1. sodium lanthanum titanate (#123), +2.4% uniaxial strain along [010]: TPSS calculated minimum vertical band gap 2.446 eV
2. Al1 B2 N3 (#8): HSE06@PBE calculated minimum vertical band gap 4.353 eV
3. LuGaO3 (P63/mmc), +2.25% shear strain between [0001] and [11-20]: HSE06@PBE calculated minimum vertical band gap 4.267 eV
4. ZnSnO3 (R32), at 2.5 GPa: DFT-PBEsol calculated minimum vertical band gap 1.259 eV; vs lab value: ZnSnO3 (R-3) at ambient pressure: optical gap 3.7 eV (at an unstated temperature, by optical absorption)
5. ordered W0.75Mo0.25S2, 2D form: HSE06@PBE calculated minimum vertical band gap 2.386 eV
6. Ge2 Hf1 N4 O2 Si1 (#1): GW (G0W0 from PBE) calculated minimum vertical band gap 4.644 eV
7. ordered Hf0.5Zr0.5O2 (#65), -2% biaxial strain in the (001) plane: PBE0@PBE calculated minimum vertical band gap 6.535 eV
8. KLiNb2O6 (R3m), +0.8% biaxial strain in the (0001) plane: DFT-PBE calculated minimum vertical band gap 2.103 eV
9. B1 C2 N1 (#17), +1% uniaxial strain along [001]: HSE06@PBE calculated minimum vertical band gap 3.494 eV
10. LiOH (R3m): GW (G0W0 from PBE) calculated minimum vertical band gap 7.850 eV
11. 4H-zinc(II) sulfide: HSE06@PBE calculated minimum vertical band gap 3.353 eV; vs lab value: band gap 3.85 eV (4H)
12. B1 Ga1 N2 (#189): HSE06@PBE calculated minimum vertical band gap 3.636 eV
13. ordered SnS0.5Se0.5 (#31), +2% biaxial strain in the (010) plane: HSEsol calculated minimum vertical band gap 1.402 eV
14. cubic calcium titanium trioxide (#221): HSEsol calculated minimum vertical band gap 3.833 eV; vs lab value: CaTiO3 (orthorhombic perovskite, Pnma): smallest direct gap 3.5 eV (Gamma-Gamma, approximate)
15. In1 N3 Sc2 (#164): DFT-HSE06 calculated minimum vertical band gap 3.349 eV
16. ordered Ba0.5Sr0.5TiO3 (#38), +3.6% shear strain between [010] and [001]: DFT-r2SCAN calculated minimum vertical band gap 2.767 eV; vs lab value: Ba0.5Sr0.5TiO3 (alloy, Pm-3m): smallest direct gap 3.96 eV (film, optical transmittance)
17. niobia (#10): DFT-PBE calculated minimum vertical band gap 2.546 eV; vs lab value: Nb2O5 (orthorhombic T-phase, Pbam): band gap 3.42 eV (powder, UV-vis spectroscopy)
18. MgZnCl4 (C2/m), -0.8% biaxial strain in the (100) plane: PBE+D3(BJ) calculated minimum vertical band gap 4.617 eV
19. SnSi4Ge5 (I-4m2), -3.6% biaxial strain in the (001) plane, other dimensions held: GFN1-xTB (tight binding) (remark: doubtful: the gap is so narrow that the bands may be crossed or inverted) calculated minimum vertical band gap 0.238 eV
20. Pd2TeSeS2, sheet, -1% biaxial strain in its plane: DFT-r2SCAN calculated minimum vertical band gap 1.728 eV
21. Pb2HfZrO6 (I4mm): DFT-HSE06 calculated minimum vertical band gap 3.716 eV
22. alpha-sodium vanadium trioxide, +1% biaxial strain in the (100) plane: DFT-PBE calculated minimum vertical band gap 3.248 eV; vs lab value: unstrained NaVO3 (C2/c): band gap 3.1 eV (powder, 295 K, diffuse reflectance)
23. BiSc3O6 (R3): r2SCANh calculated minimum vertical band gap 4.104 eV
24. ordered Sc0.25In0.75N (#221), -1.2% uniaxial strain along [111]: PBE0 calculated minimum vertical band gap 2.251 eV
25. ordered Si0.5Ge0.5 (#51): GW (G0W0 from PBE) calculated minimum vertical band gap 0.860 eV
26. Hg1 I1 P1 Zn1 (#25), +1% biaxial strain in the (001) plane: HSE06@PBE calculated minimum vertical band gap 2.087 eV
27. rutile GeO2 (P42/mnm): DFT-PBEsol calculated minimum vertical band gap 1.566 eV; vs lab value: band gap 4.68 eV (rutile)
28. PbCl2, sheet: PBE0@PBE calculated minimum vertical band gap 5.439 eV
29. alpha-BeCl2 (Ibam): HSE06@PBE calculated minimum vertical band gap 8.047 eV
30. GaBP2 (P-4m2), -1% biaxial strain in the (001) plane: DFT-PBEsol (remark: doubtful: the gap is so narrow that the bands may be crossed or inverted) calculated minimum vertical band gap 0.614 eV
31. C2 Si1 Ti1 (#160), +1.6% uniaxial strain along [0001], other dimensions held: DFT-PBE calculated minimum vertical band gap 1.340 eV
32. stannic chloride (#13), +2.4% biaxial strain in the (001) plane, other dimensions held: r2SCAN+D3(BJ) calculated minimum vertical band gap 2.947 eV